hafnium chloride (HfCl4) (P2/c, No. 13), -1% axial strain in the [001] direction / optB88-vdW (remark: doubtful) / hole mass (harmonic mean over directions) 1.825 m_e
SiO2 (Fd-3m, No. 227), -2.4% axial strain in the [001] direction / DFT-PBE (remark: doubtful) / hole mass (harmonic mean over directions) 1.384 m_e
intermetallic MnZn (Pm-3m, No. 221) / DFT-PBEsol (remark: doubtful) / shear modulus (Hill average) 46.22 GPa / Young's modulus (Hill average) 124.4 GPa / Poisson's ratio (Hill average) 0.345
intermetallic Fe6PtCo (P4/mmm, No. 123), (110) in-plane biaxial strain of +1.5% / DFT-PBEsol / density of states within about 0.2 eV of the Fermi level 0.657 states/eV per atom / spin polarisation near the Fermi level -39.91 % / largest spin moment on one atom 2.696 μB / mean in-plane stress, positive in tension 3.763 GPa
Au3Sn (Fm-3m) / DFT (LDA) (remark: doubtful: it includes the strain energy of another functional's geometry) / formation energy -0.03 eV per atom
Hf5ZrN6 (C2/m), -3% biaxial strain in the (001) plane / PET-OMAD-S (machine-learned potential) / energy relative to the unstrained cell 26.11 meV/atom / mean in-plane stress, positive in tension -11.69 GPa
ordered Ga0.8Al0.2P (Imm2, No. 44) / DFT-PBE (remark: doubtful) / mean electron effective mass 0.34 electron masses
tin bismuth bromide (SnBiBr) (P3m1, No. 156) / r²SCAN+rVV10 / density of states within about 0.2 eV of the Fermi level 0.421 states/eV per atom / mean Fermi velocity 8.128 10⁵ m/s
Pd4Au3Ag2Cd3 (P-3m1), on the lattice of Pd4Au3Ag2In3 / DFT (LDA) / density of states within about 0.4 eV of the Fermi level 0.334 states/eV per atom
alpha-quartz-type FePO4, (11-20) in-plane biaxial strain of -0.5% / DFT-PBEsol (remark: not the ground state) / net magnetic moment 0.83 μB per atom
Be2SbI (P3m1, No. 156) / PBE+D3(BJ) / computed band gap 0.25 eV
NbTi3Si2Ge2 (Pm) / DFT-PBE / volume 15.7 Å³ per atom
ordered CuIn0.5Ga0.5O2 (P2/m, No. 10) / DFT-r2SCAN / formation energy -1.41 eV per atom
CuMnSb (I-4m2), +2% biaxial strain in the (100) plane, other dimensions held / rev-vdW-DF2 / computed band gap 0.00 eV [experiment: unstrained CuMnSb (F-43m): band gap 0 eV (a metal, no gap)]
ordered Hf0.5Zr0.5NbO4 (P-4m2, No. 115), (001) in-plane biaxial strain of +3% / DFT-PBE (remark: doubtful) / density of states within about 0.4 eV of the Fermi level 0.500 states/eV per atom
BP (P63/mmc, No. 194) / GFN1-xTB (tight binding) / volume 15.7 Å³ per atom [experiment: BP (F-43m): volume 11.77 Å³/atom (diffraction)]
PbGeC2 (P-4m2, No. 115), -1% axial strain in the [110] direction / PBE+D3 / volume 15.0 Å³ per atom
Ti (Im-3m, No. 229) / DFT (LDA) / volume 15.8 Å³ per atom [experiment: volume 17.68 Å³/atom (298 K, diffraction)]
intermetallic Mo2Co2Ni (I4/mmm, No. 139), (110) in-plane biaxial strain of +2.25% / DFT (LDA) / net magnetic moment 0.49 μB per atom
SnGeSiN4 (Pm), -3.6% biaxial strain in the (100) plane / DFT-PBEsol / volume 12.4 Å³ per atom
hafnium niobium selenide (Hf3NbSe8), nanosheet / DFT-r2SCAN / density of states within about 0.2 eV of the Fermi level 0.399 states/eV per atom
graphite (C) (P63/mmc), -0.5% biaxial strain in the (0001) plane / optB88-vdW / energy relative to the unstrained cell 1.655 meV/atom / mean in-plane stress, positive in tension -6.210 GPa
ordered Ge0.5Si2.5N4 (Pm, No. 6) / GFN1-xTB (tight binding) / mean electron effective mass 0.89 electron masses
intermetallic MgMn6Sn6 (P6/mmm, No. 191), spin-unpolarized / DFT-PBEsol / volume 16.0 Å³ per atom
α-SrSi2, (111) in-plane biaxial strain of -1.5% / PET-OMat-S (machine-learned potential) / volume 23.0 Å³ per atom [experiment: unstrained SrSi2 (P4132): volume 23.26 Å³/atom (diffraction)]
Mo4Cr4CN7 (P3m1, No. 156), (0001) in-plane biaxial strain of +2.4% / DFT-r2SCAN (remark: doubtful) / density of states within about 0.4 eV of the Fermi level 0.617 states/eV per atom
beta-quartz GeO2 (P6222, No. 180) / HSE06@PBE / computed smallest direct gap 5.165 eV [experiment: GeO2 (rutile, P42/mnm): optical gap 5.35 eV (direct-allowed transition)]
ordered Hf0.25Zr0.75S2 (I-42m, No. 121), pressurized to 1 GPa / DFT-PBE / change in volume -1.166 %
InOBr (Pmmn), +4.5% uniaxial strain along [010], other dimensions held / HSE06@PBE / computed band gap 2.85 eV
bismuth aluminum oxide (BiAl3O6) (Cm, No. 8) / DFT-PBEsol / volume 11.4 Å³ per atom
ordered PbS0.5Se0.5 (R-3m, No. 166) / DFT-PBEsol / volume 27.0 Å³ per atom
PdSe2 (Pbca) / rev-vdW-DF2 / density 7.273 g/cm³ / mean distance to the nearest neighbour 2.505 Å / lattice constant a 6.184 Å / lattice constant b 6.254 Å / lattice constant c 6.243 Å / shortest distance from Pd to another atom 2.588 Å [experiment: density 6.77 g/cm³ (distorted pyrite-type orthorhombic), a = 5.77, b = 5.91, c = 7.73 Å (orthorhombic puckered pentagonal layered, single crystal, 300 K, Pbca setting, single-crystal X-ray diffraction, on the paper's own axes)]